Simulation summary

SrSiAs2 (space group I-42d, #122) by HISS -> elastic constant C33 48.18 GPa, elastic constant C44 24.57 GPa, Poisson's ratio (Hill average) 0.340, longitudinal speed of sound in a polycrystal 4.223 km/s, transverse speed of sound in a polycrystal 2.082 km/s, elastic Debye temperature 237.0 K
In3NSb2 (space group P3m1, #156) by DFT-LDA -> density of states within about 0.2 eV of the Fermi level 0.258 states/eV per atom
Sc2Te2S (space group R-3m, #166) by vdW-DF-C09 -> calculated band gap 0.00 eV
layered LiNbO2, -3% [11-20] uniaxial strain, lateral dimensions fixed by DFT (PBEsol) -> calculated smallest direct gap 1.552 eV
CdSnSSe (space group R-3m, #166) by HSE03 -> calculated smallest direct gap 0.883 eV
Sc3CuIn2Al3 (space group P-62m, #189) by PET-OMAD-S (machine-learned potential) -> bulk modulus 82 GPa
SiBr4 (space group I-42m, #121), 2 GPa by GW (G0W0@PBEsol) -> calculated smallest direct gap 6.623 eV
half-Heusler HfPtGe, biaxially strained by +2.4% in the (111) plane by PBEsol on HSE06 bands+SOC -> electron mobility at 300 K (mean over directions) 57.81 cm²/(V s), electron mobility at 300 K (in the strained plane, on average) 63.97 cm²/(V s), electron mobility at 300 K (normal to the strained plane) 45.50 cm²/(V s), hole mobility at 300 K (mean over directions) 389.3 cm²/(V s), hole mobility at 300 K (in the strained plane, on average) 255.0 cm²/(V s), hole mobility at 300 K (normal to the strained plane) 657.9 cm²/(V s)
ordered AlP0.5As0.5 (space group I-42d, #122) by DFT (PBEsol) -> calculated band gap 1.36 eV
NiAl7 (space group Fm-3m, #225), at the lattice parameters of TiAl7 by rSCAN -> largest spin moment on one atom 0.000 μB
CsBe4P2As (space group P4/mmm, #123) by DFT (PBEsol) -> calculated band gap 0.27 eV
ordered BaSe0.25Te0.75 (space group Cmmm, #65) by DFT (r2SCAN) -> lowest optical phonon at the zone centre (negative if imaginary) 44.76 cm⁻¹, mean electronic relative permittivity 5.198, long-wavelength refractive index (mean over directions) 2.280
Ta2TiSi2C5 (space group P3m1, #156), biaxially strained by -3% in the (11-20) plane by DFT (r2SCAN) -> density of states within about 0.2 eV of the Fermi level 0.232 states/eV per atom, energy relative to the unstrained cell 27.45 meV/atom, mean in-plane stress, positive in tension -11.55 GPa
RbK2InCl4 (space group P2/m) by DFT-LDA -> volume 29.2 Å³/atom
Mg2ScPd3 (space group P4/mmm) by AM05 -> energy of formation -0.75 eV/atom
RbCl2 (space group I4/mmm) by HLE16 -> mean electronic relative permittivity 2.630, long-wavelength refractive index (mean over directions) 1.622, birefringence (extraordinary less ordinary index) 0.690
LaAg2Sn2 (space group I4/mmm, #139) by hybrid DFT (HSE06) (remark: doubtful: it includes the strain energy of another functional's geometry) -> energy of formation -0.51 eV/atom
wurtzite BeS, +2% biaxial (0001) strain at constant perpendicular cell length by hybrid DFT (HSE06) -> calculated band gap 4.88 eV; vs lab value: unstrained BeS (F-43m): band gap 5.5 eV
Ba2LaRuO6 (space group P-1, #2), biaxially strained by +1% in the (100) plane by PBEsol+SOC (remark: not the ground state) -> largest spin moment on one atom 1.929 μB, largest orbital moment on one atom, in size 0.031 μB; vs lab value: unstrained Ba2LaRuO6 (P-1): ordered moment 1.96 μB (powder, for Ru, neutron diffraction)
Mg6ZrTe8 (space group Fm-3m, #225) by DFT (r2SCAN) (remark: without LO-TO splitting) -> top optical phonon 276 cm-1
Rb3Cr3Se5S (space group Cm, #8) by DFT-LDA -> largest spin moment on one atom 3.025 μB
MgBeZnSe3 (space group P3m1), +2.4% shear strain between [1-100] and [0001] by DFT-LDA -> calculated band gap 1.90 eV
HfSeTe (space group P3m1) by DFT-LDA -> calculated band gap 0.00 eV
Sc3Al4Ge2 (space group P-62m) by SCAN+rVV10 -> volume 17.8 Å³/atom
ZrRuN (space group P4/nmm) by hybrid DFT (HSE06) (remark: without LO-TO splitting) -> top optical phonon 640 cm-1
ordered Cd0.25Zn0.75Se0.75Te0.25 (space group Pmm2, #25), +1.2% strain applied along the [010] axis by hybrid DFT (HSE06) -> volume 26.1 Å³/atom
orthorhombic CuGeO3, +1% biaxial (001) strain at constant perpendicular cell length by MACE-MPA-0+D3(BJ) (machine-learned potential) (remark: not the ground state; without LO-TO splitting) -> top optical phonon 705 cm-1; vs lab value: unstrained CuGeO3 (Pmma): highest zone-centre phonon 879 cm⁻¹ (Raman scattering)
CuCdInS3 (space group Cm, #8) by TASK (remark: doubtful) -> hole mass (harmonic mean over directions) 0.593 m_e
ordered In0.75Al0.25As0.5Sb0.5 (space group P3m1, #156) by GAM (remark: without LO-TO splitting) -> top optical phonon 308 cm-1
Hf4ZnP (space group I422, #97) by DFT (PBEsol) -> energy of formation -0.65 eV/atom
Er3InO (space group Pm-3m, #221) by HISS -> calculated band gap 0.00 eV
Hf2Mn3Ir (space group R-3m), -2% biaxial strain in the (11-20) plane by optPBE-vdW (remark: not the ground state) -> density of states within about 0.2 eV of the Fermi level 1.004 states/eV per atom, spin polarisation near the Fermi level 14.92 %, largest spin moment on one atom 1.615 μB